Q: What does TM give for Sc2Se [P4/nmm]?
A: The volume is 21.8 Å³ per atom.

Task: estimate the B1WC result for Cs3SeO4H [No. 215].
Answer: volume 24.7 Å³ per atom

Q: What does PET-MAD-S 1.6 (machine-learned potential) give for SnHfSi2O8 [No. 35]?
A: The volume is 9.9 Å³ per atom.

Q: What does SOGGA give for IrAlS [Pmn21]?
A: The volume is 15.8 Å³ per atom.

Task: estimate the DFT-r2SCAN result for K2NiF4-type Sr2MnO4 ((100)-plane biaxial strain: +2.4%) (remark: not the ground state).
Answer: volume 13.3 Å³ per atom
When unstrained Sr2MnO4 (I4/mmm) is measured, the volume is 12.80 Å³/atom (diffraction).

Q: What does DFT-PBEsol give for SrZnGa2Sn [Imm2]?
A: The volume is 22.2 Å³ per atom.

Q: What does N12 give for Ca2LaSe3 [C2/m]?
A: The volume is 26.0 Å³ per atom.

Q: What does DFT-r2SCAN give for Ga3AlAsSb2P [Pm]?
A: The volume is 25.0 Å³ per atom.

Task: estimate the r2SCAN+SOC result for RhPt2Sn [No. 123] (uniaxially strained by -1.2% along [110]).
Answer: volume 15.7 Å³ per atom

Q: What does DFT-HSE06 give for TaRuRhGa [No. 216]?
A: The volume is 14.6 Å³ per atom.

Q: What does HISS give for NbMo4Si [Amm2]?
A: The volume is 15.1 Å³ per atom.

Q: What does DFT-PBEsol give for ordered LiMg0.5Cd0.5N [No. 160]?
A: The volume is 11.3 Å³ per atom.

Task: estimate the DFT (LDA) result for ordered Ba0.5Sr0.5PdGa [No. 164] (remark: doubtful: it relaxed to a cell whose proportions differ from the given one's by over 8%).
Answer: volume 23.8 Å³ per atom

Q: What does DFT-r2SCAN give for anhydrite (CaSO4) (uniaxially strained by +0.8% along [100])?
A: The volume is 12.8 Å³ per atom.
Measurements on unstrained CaSO4 (Cmcm) find a volume of 12.73 Å³/atom (diffraction).

Q: What does DFT-PBEsol give for Hf4SnPbAs6 [No. 121] ((100)-plane biaxial strain: +1.6%)?
A: The volume is 20.5 Å³ per atom.

Q: What does r2SCAN+SOC give for ZnHgTe2 [P3m1]?
A: The volume is 31.8 Å³ per atom.